DFT results

C10H8Br2Cl2N2Pt (#2) by r2SCAN+D3(BJ) => average volume per atom 13 Å3/atom; vs observed: volume 13.07 Å³/atom (150 K, diffraction)
Bi2Si2O7 (#12), +1% biaxial strain parallel to (001) by GW (G0W0@HSE06) => theoretical VBM–CBM gap 4.1 eV
tantalum(IV) selenide (#42), +1% biaxial strain parallel to (010) by HSE06+D3(BJ) => theoretical VBM–CBM gap 0.0 eV; vs observed: unstrained TaSe2 (phase not stated): band gap 0 eV (a metal, no gap)
C4H4O2 (#4), at p = 0.5 GPa by r2SCAN+D3(BJ) (remark: doubtful: two programs disagree under rVV10) => harmonic mean of the directional hole effective masses 2.947 m_e
magnesium lanthanum nickel phosphide MgLaNi2P2 (#164) by GGA-PBEsol => average volume per atom 16 Å3/atom
Y3Co7Cu2 (R-3m) by HSE => theoretical VBM–CBM gap 0.0 eV
Fe4IrAl5 (P4/mmm) by MS-B86bl => density of electronic states g(E) within roughly 0.2 eV on either side of the Fermi level 0.782 states/eV per atom, spin polarization near E_F -69.69 %, maximum site-projected spin moment 0.836 μB
PtPbH6 (R-3m) by r²SCAN => crystallographic density D_x 8.311 g/cm^3, avg. NN distance r_NN 1.762 Å, a-axis lattice constant 4.775 Å, unit-cell parameter c 12.40 Å, mean distance d_avg of the 6 nearest atoms from the Pt site 1.635 Å
manganese nickel arsenide MnNi2As (#123) by LDA => total magnetic moment per atom 0.0 μ_B/atom
hafnium zirconium tantalum nitride HfZrTa2N4 (#160) by PET-OMat-S (machine-learned potential) => arithmetic mean of the Voigt and Reuss shear moduli 105.0 GPa, Young's modulus (Voigt–Reuss–Hill average) 279.2 GPa, c11 405.7 GPa, c12 191.6 GPa, c13 227.7 GPa, c33 351.1 GPa
CsMg4SbAs2 (#123), +1% biaxial strain parallel to (100) by GGA-PBEsol => average volume per atom 29 Å3/atom
cobalt telluride CoTe5 (#65) by GGA-PBEsol => average volume per atom 27 Å3/atom
barium copper cadmium telluride Ba2Cu2Cd2Te5 (#12) by GAM => harmonic mean of the directional hole effective masses 0.272 m_e
magnesium cadmium zinc selenide MgCd3Zn2Se6 (#8), under biaxial strain of -1.5% in the (001) plane, other dimensions fixed by GGA-PBEsol => electron band mass 0.10 m_e
titanium tantalum germanide TiTa2Ge6 (#21) by PET-OMat-S (machine-learned potential) (remark: without LO-TO splitting) => top zone-centre optical mode 274 cm^-1
copper zinc gallium telluride Cu2ZnGaTe4 (#82), +1% uniaxial deformation along [100] by HSEsol => density of electronic states g(E) within roughly 0.2 eV on either side of the Fermi level 0.391 states/eV per atom
SrGa6 (P4/mmm) by LDA => density of electronic states g(E) within roughly 0.2 eV on either side of the Fermi level 0.335 states/eV per atom
In2Cu2Hf2Se5S (#6), uniaxially strained by +3% along [100], zero transverse strain by MACE-MPA-0 (machine-learned potential) => E_strain 2.407 meV atom⁻¹, axial stress under uniaxial loading (tensile positive) 0.992 GPa
Ta4V5 intermetallic (#139) by r²SCAN => incompressibility 194 GPa
C14H8O2 (#14), at p = 0.5 GPa by r2SCAN0 => theoretical min. direct gap 4.310 eV
AcLaTl2Te3Se (P1) by GGA-PBEsol => average volume per atom 36 Å3/atom
W2Fe6SiGe3 (#107), -1.2% biaxial strain parallel to (001) by MVS => density of electronic states g(E) within roughly 0.4 eV on either side of the Fermi level 0.658 states/eV per atom
ScZr5 intermetallic (#8), at p = 2 GPa by r²SCAN => a-axis lattice constant 11.62 Å, b 3.224 Å, unit-cell parameter c 7.583 Å, crystallographic density D_x 6.018 g/cm^3, avg. NN distance r_NN 3.140 Å, shortest bond length from Sc to its first coordination sphere 3.142 Å
ZrSeTe (#11) by r2SCAN+D3(BJ) => a-axis lattice constant 6.586 Å, b 3.891 Å, unit-cell parameter c 6.735 Å, crystallographic density D_x 5.734 g/cm^3, avg. NN distance r_NN 2.752 Å, angle between the a and c axes of the conventional cell 91.76 deg
Hf2TiS4Se2 (#8), -0.5% biaxial strain parallel to (001) by r2SCAN+D3(BJ) => average volume per atom 22 Å3/atom
Cs4RbCuSb2 (R-3m), +2% uniaxial strain along [1-100] by LDA => theoretical min. direct gap 0.598 eV
lithium lutetium oxide LiLuO2 (#141), +1.5% biaxial strain parallel to (110) by HSE => theoretical VBM–CBM gap 5.6 eV
As2Ge3S3Te3 (#160) by HSE => density of electronic states g(E) within roughly 0.4 eV on either side of the Fermi level 0.161 states/eV per atom
CuCN2 (R-3m) by PET-OMAD-S (machine-learned potential) (remark: without LO-TO splitting) => top zone-centre optical mode 1928 cm^-1
MgCd4Zn3S8 (P3m1), +1.6% uniaxial strain along [0001] by HSE => theoretical min. direct gap 2.298 eV
ScGe2 (Cmcm), -2.4% biaxial strain in the (001) plane, other dimensions held by GGA-PBEsol => density of electronic states g(E) within roughly 0.2 eV on either side of the Fermi level 0.357 states/eV per atom, E_strain 13.74 meV atom⁻¹, average in-plane stress (σ_xx + σ_yy)/2 (tensile > 0) -5.471 GPa
Hf2Nb2WC5 (R3m), +1.6% biaxial strain in the (0001) plane by HSE12s => theoretical VBM–CBM gap 0.0 eV